## VMoO5 (P4/n), sheet, 2 layers
vdW-DF-cx results
workfunction: 5.6 eV

## MnGa4 intermetallic (Im-3m)
PBE results
length of lattice vector a: 5.616 angstrom
lab value: a = 5.596 Å (cubic PtHg4 type, 300 K, powder X-ray diffraction)

## Ni2SeS (P-6m2), (11-20) surface plane, film 7.1 angstroms in thickness
CHGNet 0.3.0 (machine-learned potential) results
surface energy γ: -0.1 J m⁻²

## TiNiSi2 (Pmn21), (100) surface, 5.7 Å film
r2SCAN results
density of electronic states g(E) within roughly 0.2 eV on either side of the Fermi level: 0.682 states/eV per atom

## cobalt zirconium silicide (Co2ZrSi2) (I4/mmm), (100) surface plane, film 5.6 angstroms in thickness
PW91 results
workfunction: 4.5 eV

## beta-MoTe2, sheet, 1-layer-thick film
LDA results
density of electronic states g(E) within roughly 0.2 eV on either side of the Fermi level: 0.261 states/eV per atom

## lithium sulfide (Li2S) (Immm), neutral lithium on the sulfur site, 24-atom supercell at +3.6% equibiaxial strain parallel to (110), Li-rich growth conditions
PET-OMat-S+D3(BJ) (machine-learned potential) results
formation enthalpy: 1.9 eV

## TiTaSi4 (C2), As substituting for Si (site 1 of 4), 1 in 20
SevenNet-l3i5 (machine-learned potential) results
substitution energy E_sub: 0.4 eV

## barium tin lead oxide (Ba2SnPbO6) (I4/m), (100) surface plane, film 11.8 angstroms in thickness
PBEsol results
theoretical smallest direct gap: 0.389 eV

## Y3Au2 intermetallic, (100) film, approximately 8 Å thick, with Ag on the outermost Au sites
PBEsol results
workfunction: 3.5 eV

## chalcopyrite CuGaSe2 (I-42d), (110) surface, 7.8 Å film
HSE06 results
VBM depth below vacuum: 5.8 eV

## ZrSeS2 (Pm), sheet, layer count 2
HSE06@PBE results
remark: doubtful
VBM depth below vacuum: 6.2 eV